First-principles data

We ran MACE-MPA-0 (machine-learned potential) on rhombohedral PbAl2ZrO6 in #155 (remark: without LO-TO splitting) and found that its highest Γ-point phonon frequency is 739 cm-1.
In the lab, TiO2 (rutile, P42/mnm) shows a highest zone-centre phonon of 24.78 THz (B2g mode, Raman scattering). When cubic titanium(IV) oxide in #227 is calculated with DFT-LDA (remark: without LO-TO splitting), the highest Γ-point phonon frequency is 1011 cm-1.
When hexagonal Be3Mg in #187 is calculated with MACE-MPA-0 (machine-learned potential) (remark: without LO-TO splitting), the highest Γ-point phonon frequency is 579 cm-1.
We ran PBEsol+D3(BJ) on Cu2HgSnSe4 in I-4 (remark: without LO-TO splitting) and found that its highest Γ-point phonon frequency is 230 cm-1.
When tetragonal BiCuSeO in #129 (at 2.5 GPa) is calculated with PET-OMat-S (machine-learned potential) (remark: without LO-TO splitting), the highest Γ-point phonon frequency is 424 cm-1.
We ran MACE-MPA-0 (machine-learned potential) on monoclinic Ga6N5P in #8 (remark: without LO-TO splitting) and found that its highest Γ-point phonon frequency is 552 cm-1.
Experimentally, unstrained LiZnP (F-43m) has a highest zone-centre phonon of 363 cm⁻¹ (Raman scattering). When cubic lithium zinc phosphide in #216 (+1% axial strain in the [001] direction) is calculated with GGA-PBE (remark: without LO-TO splitting), the highest Γ-point phonon frequency is 356 cm-1.
When rhombohedral ordered Hf0.8Zr0.2N in #166 is calculated with PET-OMat-S (machine-learned potential) (remark: without LO-TO splitting), the highest Γ-point phonon frequency is 513 cm-1.
We ran PET-OMat-S (machine-learned potential) on trigonal Mg4CdSnO6 in #164 (remark: without LO-TO splitting) and found that its highest Γ-point phonon frequency is 576 cm-1.
Experiment gives unstrained PbSe (NaCl type, Fm-3m) a zone-centre TO phonon of 44 cm⁻¹ (77 K). When rock-salt PbSe in Fm-3m (+1.6% uniaxial strain along [110]) is calculated with PET-MAD-S 1.6 (machine-learned potential) (remark: without LO-TO splitting), the highest Γ-point phonon frequency is 46 cm-1.
As measured, unstrained SrTiO3 (cubic perovskite, Pm-3m) has a highest zone-centre phonon of 546.1 cm⁻¹ (single crystal, 300 K, FTIR reflectivity). We ran PET-OMat-S+D3(BJ) (machine-learned potential) on cubic perovskite strontium titanium oxide (at the lattice parameters of BaTiO3) (remark: without LO-TO splitting) and found that its highest Γ-point phonon frequency is 469 cm-1.
Experimentally, HfO2 (P21/c) has a highest zone-centre phonon of 773 cm⁻¹ (Raman scattering). We ran GGA-PBEsol on tetragonal hafnium dioxide (remark: without LO-TO splitting) and found that its highest Γ-point phonon frequency is 666 cm-1.